Task: estimate the PBE result for InGa2PAs2 [P3m1].
Answer: isotropic shear modulus μ (Hill approximation) 35.03 GPa, isotropic Young's modulus in the Voigt–Reuss–Hill (VRH) scheme 87.70 GPa, stiffness matrix element C11 108.5 GPa, stiffness matrix element C12 34.97 GPa, stiffness matrix element C13 29.28 GPa and stiffness matrix element C33 126.4 GPa

In the lab, Pd (Fm-3m) shows a volume of 14.71 Å³/atom (diffraction).
Task: estimate the r2SCAN result for fcc Pd.
Answer: mean atomic volume 15.1 Å³ per atom

Task: estimate the PBEsol result for Cd4 O8 Si1 Sn1 [I-4] (+1.5% [001] uniaxial strain).
Answer: computed VBM–CBM gap 0.96 eV

Task: estimate the HSE06@PBE result for Hf1 O4 Zr1 [Pc] (-0.8% (001) biaxial strain).
Answer: computed VBM–CBM gap 6.03 eV

Q: What does PBE give for Ge1 O2 Sn1 [Imma]?
A: The crystallographic density Dx is 5.390 g/cc, the mean nearest-neighbour distance is 2.131 angstrom, the a is 5.274 angstrom, the b-axis length is 5.307 angstrom, the lattice parameter c is 9.835 angstrom and the avg. NN distance at the Ge site (4 neighbors) is 2.088 angstrom.

Q: What does PBE give for Co3 F8 Zn1 [P2/m] (+1.5% [010] uniaxial strain)?
A: The largest local spin magnetic moment μ_spin is 2.706 μB, the strain energy is 0.909 meV atom⁻¹ and the uniaxial stress (tension positive) is 1.736 GPa.

Task: estimate the PET-OMat-S (machine-learned potential) result for C4 Ca1 Zr1 [P-1] (P-1 ordered phase, 50% dissimilar pairs).
Answer: vt (polycrystal) 3.428 km/s and θD from the mean sound velocity 484.4 K

Q: What does PBE give for S1 Se1 Zn2 [P-4m2] (+1% (001) biaxial strain)?
A: The mean atomic volume is 22.0 Å³ per atom.

Task: estimate the PBEsol result for TaW3 [Pm-3n] (+1% biaxial strain in the (110) plane).
Answer: crystallographic density Dx 18.32 g/cc, mean nearest-neighbour distance 2.619 angstrom, shortest W nearest-neighbour distance 2.543 angstrom, longest W bond length in the first coordination shell 3.144 angstrom and εzz (z normal to the (110) plane) -1.019 %

Task: estimate the PBE result for Mg6 O7 Zn1 [R-3m] (+2.4% (0001) biaxial strain).
Answer: a 3.086 angstrom, lattice parameter c 51.13 angstrom, crystallographic density Dx 3.818 g/cc, mean nearest-neighbour distance 2.153 angstrom, shortest Mg nearest-neighbour distance 2.138 angstrom and longest Mg bond length in the first coordination shell 2.157 angstrom

Q: What does PBEsol give for a sheet of InGaSSe (+0.75% biaxial strain in its plane)?
A: The strain energy is 0.735 meV atom⁻¹ and the mean in-plane 2D stress (positive = tensile) is 0.601 N/m.

Q: What does HSE06@PBE give for Mg1 Pb1 S6 Zr2 [Pmm2]?
A: The computed VBM–CBM gap is 2.54 eV.